First-principles data

CdO [Fm-3m] by r2SCAN+rVV10 → average volume per atom 13 Å^3/atom [measured: volume 12.95 Å³/atom (diffraction)]
Ta2O5 [Cmmm], H substituting for O (site 1 of 3), 1 in 20 by DFT-PBEsol → substitutional energy 4.3 eV
Cu2ClBr [#101] by DFT (LDA) → computed largest energy gap near the Fermi level 1.861 eV, computed highest occupied to lowest unoccupied eigenvalue gap 1.861 eV
Al5Cu3Ru2 [#12], (1 1 0) surface, slab thickness = 4.0 Å by BLYP → computed energy gap 0.0 eV
Nb2YLaO8 [#5], substitutional H on the O site (site 1 of 4), with 12.5% hydrogen by DFT-PBEsol (remark: doubtful) → b 11.16 Å, lattice constant c 5.066 Å
Cr2SbTe [#187], (11-20) surface, slab thickness = 6.0 Å by DFT (LDA) → N(E) within ~0.2 eV of EF 0.626 states/eV per atom, spin polarisation in the vicinity of the Fermi level 17.39 %, maximum local spin moment 3.255 μB
AgLiF2 [#122], substitutional Cd on the Li site, 1 of 8 replaced by optB88-vdW (remark: doubtful: it includes the strain energy of another functional's geometry) → substitutional energy 3.1 eV
Ni2Cl3Br [#12], free-standing 2D crystal, 2 monolayers by DFT (LDA) → cleaving energy 0.2 J m⁻²
SnSi [#51], substitutional Ga on the Si site, with 12.5% gallium by DFT-PBE → lattice parameter along the a axis 4.084 Å, b 4.347 Å, lattice constant c 6.271 Å, average distance from the dopant site to its 4 nearest neighbors 2.525 Å, relative change in volume per atom 0.488 %
Zn2SSe [#160], (11-20) surface, slab thickness = 7.9 Å by Stillinger-Weber (force field) → surface energy γ 1.0 J m⁻²
tetragonal Fe2As, (1 0 0) surface, slab thickness = 5.5 Å by DFT-r2SCAN (remark: doubtful: it includes the strain energy of another functional's geometry) → surface energy γ 1.2 J m⁻²
In2AlCu3O6 [#12], (0 1 0) surface, slab thickness = 4.7 Å by DFT-r2SCAN → ionization potential 4.2 eV
SnGe [#166] by DFT-PBEsol (remark: doubtful) → N(E) within ~0.2 eV of EF 0.066 states/eV per atom
InSbSTe2 [#160], free-standing 2D crystal, 1 layer thick by PBE+D3(BJ) → ΔHf -0.1 eV/atom
rhombohedral Bi [R-3m], (0001) surface, 7.8 Å film by WC → N(E) within ~0.2 eV of EF 0.124 states/eV per atom
CSi3 [C2/m] by PET-MAD-S 1.6 (machine-learned potential) → average volume per atom 16 Å^3/atom
CdPSe3 [R-3] by PET-OMAD-S+D3(BJ) (machine-learned potential) → ΔHf -0.3 eV/atom
CaF2-type Al2Pt, (1 1 1) surface, slab thickness = 13.6 Å by DFT-PBEsol → surface energy γ 1.3 J m⁻²
Al6TiTa [#187], neutral Al monovacancy (site 2 of 2), periodic cell with 24 atoms by DFT-PBEsol → N(E) within ~0.4 eV of EF 0.540 states/eV per atom
WSSe [R3m], sheet, 2 layers by revPBE (remark: doubtful) → ionization potential 4.1 eV
Sn2S3Se [Cm], sheet, 1 layer by DFT-HSE06 → computed energy gap 1.8 eV
Ti2CaSrO6 [#121] by PBE0 → computed energy gap 4.4 eV
AgAu [#166] by PW91 → N(E) within ~0.2 eV of EF 0.291 states/eV per atom, avg. Fermi velocity vF 13.16 10⁵ m/s
TiZrSi2, (100)-oriented film, with a thickness of about 7 Å, orientation given in the ordered crystal's own axes by DFT-PBE → computed energy gap 0.0 eV
NbBaSbO6 [#149] by HSE06@PBE → computed energy gap 4.2 eV
Al3In2As5 [#8], neutral In monovacancy, periodic cell with 30 atoms by DFT-PBEsol → mean radial shift ⟨Δr⟩ of the defect's first neighbours (negative if inward) -0.378 Å, maximum atomic displacement in the host lattice 0.487 Å
CdPtHf4, (100)-oriented film, approximately 12 Å in thickness, {001}-oriented in the parent tetragonal frame, niobium in place of the outermost hafnium by DFT-PBE → mean nearest-neighbor separation 2.777 Å, thickness d from the bottommost to the topmost atom 9.246 Å, separation between a replacement atom and the closest atom in the rest of the thin film 2.643 Å
NbS2 [#136], (1 0 0) surface, slab thickness = 15.0 Å by DFT (LDA) → vacuum work function 5.7 eV
HgZnS2 [R3m], neutral Hg vacancy (site 1 of 2), 32-atom cell, from the pure elements by optB88-vdW (remark: doubtful: it includes the strain energy of another functional's geometry) → ΔEf 2.0 eV
Ta [#229], (1 1 1) surface, slab thickness = 8.5 Å by DFT-PBE (remark: doubtful: it includes the strain energy of another functional's geometry) → surface energy γ 2.7 J m⁻² [measured: Ta (bcc, Im-3m): mean surface energy 2.9 J/m² (best value, extrapolated to 0 K)]
t-ZrO2, (1 0 0) surface, slab thickness = 9.0 Å by DFT-PBEsol → mean nearest-neighbor separation 2.056 Å, film thickness measured between the outermost atomic centers 7.307 Å, closest atom–atom distance 2.015 Å
γ-AlH3 by SevenNet-0+D3(BJ) (machine-learned potential) → average volume per atom 9 Å^3/atom [measured: volume 9.52 Å³/atom (293 K, diffraction)]